With HSE06 hybrid DFT, we obtain for Mg2Zn2S3Se (space group C2/m) a calculated band gap of 1.00 eV. With r2SCAN meta-GGA, we obtain for Ir3Ag2Co2 (space group No. 8) (-0.8% biaxial strain in the (001) plane) a density of states within about 0.2 eV of the Fermi level of 0.741 states/eV per atom, a spin polarisation near the Fermi level of -37.05 % and a largest spin moment on one atom of 2.113 μB. Calculations on ZrS3 (space group No. 63) (at 1.5 GPa) with rev-vdW-DF2 (remark: doubtful) yield a hole mass (harmonic mean over directions) of 1.841 m_e. Experiment gives ZrS3 (P21/m) at ambient pressure a hole mass of 0.87 m_e (along b, nano-ARPES). With DFT-LDA, we obtain for CaIn3 (space group Pm-3m) a formation energy of -0.41 eV per atom. With r2SCAN meta-GGA, we obtain for W4Nb2TaMo (space group No. 12) a volume of 16.5 Å³ per atom. Calculations on Zn3Ru2Y (space group No. 191) with PET-OMAD-S (machine-learned potential) yield a lowest optical phonon at the zone centre (negative if imaginary) of 88.28 cm⁻¹. Calculations on AgZrLaN (space group No. 63) with SCAN yield a density of states within about 0.2 eV of the Fermi level of 0.548 states/eV per atom. Calculations on AuMo2 (space group No. 139) (at 20 GPa) with r2SCAN meta-GGA yield a change in volume of -6.823 %. With DFT-LDA, we obtain for CoV5Si2 (space group No. 115) (+3.6% uniaxial strain along [110], other dimensions held) a density of states within about 0.2 eV of the Fermi level of 0.803 states/eV per atom. With B1WC, we obtain for HfSSe (space group C2/m) (at 1.5 GPa) a calculated band gap of 1.28 eV. With GGA-PBEsol, we obtain for Pd5VTe (space group No. 123) a density of states within about 0.4 eV of the Fermi level of 0.895 states/eV per atom and a largest spin moment on one atom of 1.560 μB. With GGA-PBEsol, we obtain for CuCsC2 (space group No. 123) an electron effective mass of 0.44 electron masses. Calculations on Pd5Mn (space group No. 38) (-0.75% uniaxial strain along [100]) with MACE-MPA-0 (machine-learned potential) yield an energy relative to the unstrained cell of 0.542 meV/atom and a uniaxial stress, positive in tension of -1.491 GPa. With GGA-PBEsol, we obtain for Tl2BaCd2Se4 (space group C2/m) a density of 6.599 g/cm³, a mean distance to the nearest neighbour of 2.826 Å, a lattice constant a of 16.86 Å, a lattice constant b of 4.323 Å, a lattice constant c of 7.986 Å and a β of the conventional cell of 110.1 °. With TM, we obtain for PtZnLa2O6 (space group No. 14) a formation energy of -2.34 eV per atom. Calculations on Zn3BeS3Se (space group No. 8) with r2SCAN meta-GGA yield a lowest optical phonon at the zone centre (negative if imaginary) of 67.37 cm⁻¹.